Calculated properties

Compound	Symmetry	Case	Theory	Remark	Result	lab value
indium tantalate (InTaO4)	#12	ε_[010] = -0.75%, uniaxial	r2SCAN meta-GGA	-	atomic volume 14.2 Å^3/atom	unstrained InTaO4 (P2/c): volume 11.98 Å³/atom (diffraction)
RbBrF	#139	-	DD-RSH-CAM+SOC	-	calculated band gap E_g 5.60 eV	-
RbCdInCl6	#149	-	DFT (PBEsol)	-	ΔE_f -1.39 eV per atom	-
ScRh2NiB	#123	biaxially strained by -1.5% in the (110) plane	DFT (PBEsol)	-	minimum optical phonon frequency ω_min at the Γ point (imaginary modes negative) 87.05 1/cm	-
Ge2N2O	#44	biaxially strained by +0.8% in the (001) plane	r2SCAN meta-GGA	-	atomic volume 13.9 Å^3/atom	unstrained Ge2N2O (Cmc21): volume 13.68 Å³/atom (diffraction)
Sr2TiRuO6	#87	under an applied pressure of 5 GPa	r2SCAN meta-GGA	without LO-TO splitting	highest phonon wavenumber at q = 0 (without LO–TO splitting) 837 1/cm	-
Zr3WN4	#25	-	r2SCAN+SOC	-	N(E) within ~0.2 eV of E_F 0.380 states/eV per atom	-
W5Mo4	#139	biaxially strained by -2% in the (100) plane	EAM (force field)	-	minimum optical phonon frequency ω_min at the Γ point (imaginary modes negative) 115.1 1/cm	-
ZnAl2ZrN4	#6	-	r2SCAN meta-GGA	-	minimum optical phonon frequency ω_min at the Γ point (imaginary modes negative) 134.3 1/cm; mean clamped-ion dielectric constant 5.658; long-wavelength index of refraction (isotropic average) 2.379	-
I8Br3Cl	#1	-	PET-OMAD-S+D3(BJ) (machine-learned potential)	-	Hill-averaged shear modulus G_H 6.37 GPa; Hill Young's modulus E_H 16.37 GPa; highest zone-center phonon frequency of the computed cell 226.7 1/cm; mixing enthalpy with respect to P1 I2Br and P1 I2Cl 3.191 meV/atom; Hill-averaged Poisson ratio 0.285	-
Mg3Rh3Ge	R-3m	-	r2SCAN meta-GGA	-	atomic volume 16.0 Å^3/atom	-
BaSrLa2Au8	Immm	-	PET-OMat-S (machine-learned potential)	-	aggregate shear-wave velocity V_S 1.083 km/s; Debye temperature derived from elastic moduli 122.2 K	-
LaSr4	#166	-	r2SCAN meta-GGA	-	atomic volume 50.4 Å^3/atom	-
CrCo2Al	#225	-	HSE06 hybrid DFT	-	atomic volume 11.5 Å^3/atom	-
BeCd2Zn2Te5	R3m	-	DFT (PBEsol)	-	minimum optical phonon frequency ω_min at the Γ point (imaginary modes negative) 22.97 1/cm	-
CoNi8	#139	-	DFT (PBEsol)	-	N(E) within ~0.2 eV of E_F 1.360 states/eV per atom; spin polarisation in the vicinity of the Fermi level -75.64 %; maximum local spin moment 1.808 μ_B	-
MgLu2IrO6	R-3	on the lattice of MgLu2CoO6	DFT (PBEsol)	-	net magnetization 0.06 Bohr magnetons per atom	-
RuCuP	#216	-	SOGGA	-	minimum optical phonon frequency ω_min at the Γ point (imaginary modes negative) 227.7 1/cm	-
Ta4NbW	#12	(010)-plane biaxial strain: +1.6%, cell clamped out of plane	r2SCAN meta-GGA	-	N(E) within ~0.2 eV of E_F 1.142 states/eV per atom; strain energy 12.82 meV/atom; mean in-plane stress (negative in compression) 6.946 GPa	-
Ti3NiRh2	#123	keeping the Ti3IrRh2 lattice	DFT-LDA	-	N(E) within ~0.2 eV of E_F 1.388 states/eV per atom	-
Zr2FeZn3	#166	-	DFT-LDA	-	N(E) within ~0.4 eV of E_F 1.025 states/eV per atom; maximum local spin moment 0.978 μ_B	-
Rb2Pt	#225	-	TASK	-	calculated band gap E_g 2.64 eV	-
Co2FeAl	Fm-3m	-1.2% uniaxial strain along [001]	SevenNet-l3i5 (machine-learned potential)	-	atomic volume 11.6 Å^3/atom	-
TaNi2Ga	#123	-	r2SCAN meta-GGA	-	N(E) within ~0.2 eV of E_F 0.669 states/eV per atom; avg. Fermi velocity v_F 4.808 10⁵ m/s; Drude ħω_p (rms average over x, y and z) 6.212 eV; ħω_p,ab 6.685 eV; c-axis Drude plasma frequency 5.138 eV; bulk resistivity × MFP, directional mean 7.285 10⁻¹⁶ Ω m²	-
HfRuNiAl	#216	-	DFT (PBEsol)	without LO-TO splitting	highest phonon wavenumber at q = 0 (without LO–TO splitting) 285 1/cm	-
Pt2Cu3Ag3	#69	-	HSE12	-	N(E) within ~0.4 eV of E_F 0.204 states/eV per atom	-
WAlO4	#65	-	PET-OMAD-S (machine-learned potential)	without LO-TO splitting	highest phonon wavenumber at q = 0 (without LO–TO splitting) 865 1/cm	-
CsGaNH	#156	-	PET-OMat-S (machine-learned potential)	without LO-TO splitting	highest phonon wavenumber at q = 0 (without LO–TO splitting) 1584 1/cm	-
VCrSe2	#115	-	rVV10	-	N(E) within ~0.4 eV of E_F 0.288 states/eV per atom; highest zone-center phonon frequency of the computed cell 358.5 1/cm	-
Sr2CAs2ClBr	Cm	-0.5% uniaxial strain along [010]	SevenNet-0+D3(BJ) (machine-learned potential)	doubtful: it relaxed to a cell whose proportions differ from the given one's by over 8%	minimum optical phonon frequency ω_min at the Γ point (imaginary modes negative) 49.57 1/cm	-
CdAl2Te4	#111	-	r2SCAN meta-GGA	without LO-TO splitting	highest phonon wavenumber at q = 0 (without LO–TO splitting) 349 1/cm	-
CsH2N	Cm	-	HSE06 hybrid DFT	-	atomic volume 19.7 Å^3/atom	-